formula  symmetry  functional  mean atomic volume [Å3/atom]  lab value
monoclinic La4GeBi2Se  P2/m  r2SCAN+rVV10  32.8  -
orthorhombic VCo5Ni6  Immm  DFT-r2SCAN  10.8  -
orthorhombic Au2Zn  Immm  DFT-r2SCAN  16.3  -
monoclinic Mn3O5(OH)  Cm  r2SCAN+U  9.3  -
tetragonal ordered Ca3Mg0.5Zn0.5  I4/mmm  DFT-r2SCAN  35.4  -
monoclinic Ba3In8Al3  C2/m  DFT-r2SCAN  28.2  -
monoclinic C17H15BrO2  P21  r2SCAN+rVV10  9.5  -
hexagonal Ti3MnRh2Al3  P-62m  DFT-r2SCAN  14.6  -
orthorhombic Sr8As3P2  Cmmm  r2SCAN+rVV10  31.9  -
hexagonal Co5Zn  P-62m  DFT-r2SCAN  11.0  -
Y2Cu3ZnGa4  P-4m2  DFT-r2SCAN  17.0  -
orthorhombic CaPdGa2Ge  Imm2  DFT-r2SCAN  18.8  -
rhombohedral Y8GeTe3Se3  R-3m  r2SCAN+rVV10  27.5  -
hexagonal Ba2Pd12Si7  P-6  DFT-r2SCAN  16.7  -
Sr2LaUO6  P21/c  r2SCAN+U  16.4  -
monoclinic CuZnGa3  C2/m  DFT-r2SCAN  16.4  -
tetragonal Y2AgZnAs2O2  P-4m2  DFT-r2SCAN  17.7  -
Sr2YSnO6  P21/c  DFT-r2SCAN  14.5  -
monoclinic Sr2AmMoO6  P21/c  r2SCAN+U  14.4  -
hexagonal LaRh6As4  P-6m2  DFT-r2SCAN  15.9  -
monoclinic CsPuSnSe3  P21/m  r2SCAN+rVV10  35.4  -
cubic Ba2PuTaO6  Fm-3m  DFT-r2SCAN  15.9  -
tetragonal LaNi2SnGe  P4/nmm  DFT-r2SCAN  18.6  -
monoclinic Co2(AsO4)Cl  P21/m  r2SCAN+U  14.1  volume 13.98 Å³/atom (diffraction)